Computed values

| Formula | Symmetry | System | Functional | Remark | Volume [Å³/atom] | experiment |
|---|---|---|---|---|---|---|
| TaPt2S4Te2 | C2/m | +4.5% biaxial strain in the (001) plane | r2SCAN meta-GGA | - | 24.9 | - |
| Sc6WO12 | R-3 | at 3 GPa | r2SCAN meta-GGA | - | 11.2 | Sc6WO12 (R-3) at ambient pressure: volume 11.66 Å³/atom (diffraction) |
| rubidium silver titanium selenide (Rb$_2$Ag$_2$TiSe$_4$) | C222, no. 21 | - | r2SCAN meta-GGA | - | 29.2 | - |
| 1T-PdSe2 | P-3m1 | started as C2/m | rVV10 | - | 21.0 | PdSe2 (Pbca): volume 21.20 Å³/atom (diffraction) |
| magnesium tin sulfide (Mg$_4$Sn$_3$S$_7$) | Imm2, no. 44 | 2 GPa | r2SCANh | - | 20.3 | - |
| vanadium molybdenum zirconium nitride (VMo$_5$ZrN$_7$) | R3m, no. 160 | - | r2SCAN meta-GGA | doubtful | 10.4 | - |
| chromium boride (CrB$_3$) | R-3m, no. 166 | - | TM | - | 7.8 | - |
| WPt3 | P4/mmm | - | MACE-MPA-0 (machine-learned potential) | - | 15.8 | - |
| sodium chromium selenide (NaCrSe$_2$) | P-3m1, no. 164 | 1.5 GPa | optPBE-vdW | - | 20.6 | NaCrSe2 (R-3m) at ambient pressure: volume 20.34 Å³/atom (4 K, diffraction) |
| VPd3 | P63/mmc | +0.75% biaxial strain in the (0001) plane | SevenNet-0 (machine-learned potential) | - | 14.9 | unstrained VPd3 (I4/mmm): volume 14.34 Å³/atom (diffraction) |
| Na-Ba-Hg-Bi compound NaBaHgBi | F-43m, no. 216 | - | DFT (PBEsol) | - | 32.3 | - |
| scandium vanadium tantalum oxide (ScVTa$_2$O$_8$) | P2, no. 3 | (001) plane strained biaxially by +1.5% | DFT (PBEsol) | - | 11.4 | - |
| Ti3N4 | Pnma | - | MACE-MPA-0 (machine-learned potential) | - | 10.1 | - |
| Mg4MnSe4Te | I-4 | - | DFT (PBEsol) | - | 27.0 | - |
| Hf-Co-Ni-In compound HfCo$_2$Ni$_2$In$_3$ | P-4m2, no. 115 | - | MACE-MPA-0 (machine-learned potential) | - | 15.4 | - |
| ordered Rb$_{0.5}$Cs$_{2.5}$As | P3m1, no. 156 | - | DFT (PBEsol) | - | 45.8 | - |
| gallium bismuth nitride (GaBiN) | R-3m, no. 166 | - | rev-vdW-DF2 | - | 19.1 | - |
| Ta-Re-Mo compound Ta$_2$Re$_4$Mo | C2/m, no. 12 | - | vdW-DF2 | - | 16.8 | - |
| ordered RbCuS$_{0.5}$Te$_{0.5}$ | Amm2, no. 38 | uniaxial strain ε = -1.5% along [010] | DFT (PBEsol) | - | 32.9 | - |
| Nb | Fm-3m | - | CHGNet 0.3.0 (machine-learned potential) | - | 18.9 | Nb (Im-3m): volume 18.56 Å³/atom (diffraction) |
| barium vanadium oxide (Ba$_5$V$_5$O$_{14}$) | P-3m1, no. 164 | 4 GPa | r2SCAN meta-GGA | - | 14.0 | - |
| lead tin selenide (Pb$_5$SnSe$_6$) | P-3m1, no. 164 | (11-20) plane strained biaxially by +2% | SevenNet-0 (machine-learned potential) | - | 30.4 | - |
| CuCPS | Cm | - | r2SCAN meta-GGA | - | 19.3 | - |
| barium aluminum germanide (BaAlGe) | P-6m2, no. 187 | - | WC | - | 27.7 | - |
| ordered Hf$_{0.75}$Zr$_{0.25}$S$_2$ | C2/m, no. 12 | - | r2SCAN+D3(BJ) | - | 22.8 | - |
| Ag2CdGeSSe3 | #8 | - | PET-OMAD-S (machine-learned potential) | - | 24.8 | - |
| barium strontium titanium oxide (Ba$_2$SrTi$_3$O$_9$) | Cm, no. 8 | - | DFT (PBEsol) | - | 12.4 | - |
| indium gallium sulfide (InGaS$_3$) | R3m, no. 160 | - | PET-OMAD-S+D3(BJ) (machine-learned potential) | - | 19.2 | - |
| Sn$_6$H$_{14}$O$_5$ | C2, no. 5 | 3 GPa | r2SCAN+D3(BJ) | - | 11.8 | - |
| LaInZnTeSe$_2$ | Pm, no. 6 | - | DFT (PBEsol) | - | 30.3 | - |
| Sr3Al | P4/mmm | - | HSE12s | - | 43.4 | - |
| BaSn6 | Cmcm | - | DFT (PBEsol) | - | 33.2 | - |